Simulation summary

| Crystal | Symmetry | Method | Length of lattice vector a [Å] | c [Å] | experiment |
|---|---|---|---|---|---|
| trigonal Rb₃Sb₂Br₉ | #164 | PBE | 8.024 | 9.833 | a = 7.939, c = 9.718 Å (diffraction) |